First-principles data

ordered Al₀.₇₅Ga₀.₂₅Sb (space group P4̄3m, no. 215) was studied in LAK, where its volume equals 30.7 Å³/atom.
Within SevenNet-0 (machine-learned potential), the (11-20) surface of TaPbSe2 (space group P-6m2) (3.5 Å film) is found to have a surface energy of 0.71 J/m2.
Within PBE, Tl2CrMnCl6 (space group P4/mmm) (remark: doubtful) is found to have a spin polarisation near the Fermi level of 61.89 %.
Within LDA, a sheet of γ-GaSe (space group R3m) (3 layers) (remark: doubtful) is found to have an ionization energy of 5.34 eV. When GaSe (P-6m2) is measured, the ionisation energy is 5.4 eV (ultraviolet photoemission in ultrahigh vacuum).
Within HSE06@PBE, the ordered Si₀.₅Ge₀.₅(100) surface (space group Pmma, no. 51) (5.9 Å film, hydrogen-capped) is found to have an ionization energy of 5.10 eV.
Within PBE, neutral interstitial silver in Ag₃IBr₂ (space group P3̄m1, no. 164) (24-atom cell, from the pure elements) is found to have a formation energy of 1.48 eV.
Within PBE, La₃LuO₆ (space group Cm, no. 8) is found to have a formation energy of -3.46 eV/atom.
Within r²SCAN, Nb₂O₅ (space group Pmmn, no. 59) is found to have a lattice constant a of 3.821 Å, a lattice constant b of 12.93 Å, a lattice constant c of 3.970 Å, a density of 4.500 g/cm³, a mean distance to the nearest neighbour of 1.857 Å and a shortest distance between two atoms of 1.780 Å. When Nb2O5 (monoclinic) is measured, the density is 4.6 g/cm³.
Within PET-OMAD-S (machine-learned potential), HfTi2TaNb2N6 (space group Pmm2) is found to have a formation energy of -1.56 eV/atom.
Sulfur replacing arsenic in ordered Ga₀.₅Al₀.₅P₀.₅As₀.₅ (space group P3m1, no. 156) (1 in 9) was studied in PBEsol (remark: doubtful), where its net spin moment of the cell equals 0.267 μB and its largest spin moment on one atom equals 0.009 μB.
The (010) surface of CoFe (space group Cmmm) (10.0 Å film) was studied in PW91, where its work function equals 4.16 eV.
Fluorine replacing oxygen (next to 2 Ta) in TaNbO₅ (space group Pm, no. 6) (1 in 20) was studied in PBEsol, where its substitution energy equals -0.63 eV.
Within optB88-vdW, ordered Zr₀.₂₅Hf₀.₂₅Ti₀.₅O₂ (space group P1̄, no. 2) is found to have a volume of 11.7 Å³/atom.
the zinc-blende AlAs(110) surface (10.1 Å film) was studied in PBE0@PBE, where its theoretical smallest direct gap equals 2.615 eV. Experimentally, bulk AlAs (zincblende, F-43m) has a smallest direct gap of 3.02 eV (300 K).
A neutral silicon-on-tantalum antisite in Ta₂NbSi₆ (space group C222, no. 21) (36-atom cell, from the pure elements) was studied in PBE, where its formation energy equals 4.26 eV.
Cadmium replacing aluminum (4-fold site) in sillimanite (Al₂SiO₅) (1 in 8) was studied in PBEsol (remark: doubtful), where its substitution energy equals 8.02 eV.
MgTa₂O₆ (space group Amm2, no. 38) was studied in PBEsol (remark: doubtful), where its hole mass (harmonic mean over directions) equals 3.306 m_e.
CuGaSeTe (space group Cc) was studied in PBE (remark: doubtful: the gap is so narrow that the bands may be inverted), where its mean electron effective mass equals 0.03 m_e.
Within PBEsol, a neutral silicon-site vacancy in SrSi₂ (space group R3̄m, no. 166) (36-atom cell, Si-rich) is found to have a formation energy of 2.58 eV.
A sheet of TaWS2Se2 (space group Cm) (2 layers) was studied in LDA, where its theoretical band gap equals 0.00 eV.
Within SevenNet-0+D3(BJ) (machine-learned potential), InGaO3 (space group R-3) is found to have an elastic constant C44 of 58.20 GPa, a Poisson's ratio (Hill average) of 0.340, a longitudinal speed of sound in a polycrystal of 6.218 km/s, a transverse speed of sound in a polycrystal of 3.063 km/s and an elastic Debye temperature of 455.1 K.
the ordered Sn₀.₂Ge₀.₈Se₀.₄Te₀.₆(010) surface (space group Cm, no. 8) (8.2 Å film) was studied in PBE, where its ionization energy equals 4.62 eV.
Within WC, arsenic replacing sulfur (site 2 of 3) in ordered SnS₁.₇₅Se₀.₂₅ (space group R3m, no. 160) (7.14% As) (remark: doubtful) is found to have a net spin moment of the cell of 0.321 μB and a largest spin moment on one atom of 0.144 μB.
Within PBEsol, CuAlW₂O₈ (space group C2/c, no. 15) is found to have a mean distance from Al to its 6 nearest neighbours of 1.912 Å.
Neutral interstitial gallium in Al₅GaNP₂As₃ (space group Cm, no. 8) (36-atom cell, from the pure elements) was studied in PBE+D3(BJ) (remark: doubtful: it includes the strain energy of another functional's geometry), where its formation energy equals 1.23 eV.
SnPbGe₂Se₄ (space group Pm, no. 6) was studied in rVV10, where its density equals 6.009 g/cm³, its mean distance to the nearest neighbour equals 2.669 Å, its lattice constant a equals 4.531 Å, its lattice constant b equals 4.124 Å, its lattice constant c equals 11.64 Å and its β of the conventional cell equals 90.15 °.
Within HSEsol, a neutral indium-on-gallium antisite in LuIn₂GaO₆ (space group R3, no. 146) (40-atom cell) is found to have a theoretical widest gap near the Fermi level of 3.386 eV and a theoretical gap between filled and empty levels of 3.386 eV.
A sheet of VTeSe (space group P3m1, no. 156) (1 layer) was studied in LDA, where its theoretical band gap equals 0.00 eV.
Within PBEsol, the In₂NP(100) surface (space group Pmn2₁, no. 31) (5.7 Å film) is found to have a mean distance to the nearest neighbour of 2.215 Å, a distance between the film's outermost nuclei of 4.694 Å and a shortest distance between two atoms of 2.074 Å.
Within SevenNet-l3i5 (machine-learned potential), a neutral sodium-site vacancy in NaTh₃ (space group Pm3̄m, no. 221) (32-atom cell, Na-rich) is found to have a formation energy of -0.18 eV.
Within r²SCAN, the Ti₂ZrCN₂(112̄0) surface (space group P3m1, no. 156) (7.7 Å film) is found to have a work function of 3.01 eV.
Within PET-OMat-S (machine-learned potential), the Pd₂BC₂(110) surface (space group I4/mmm, no. 139) (6.1 Å film) is found to have a surface energy of 0.82 J/m2.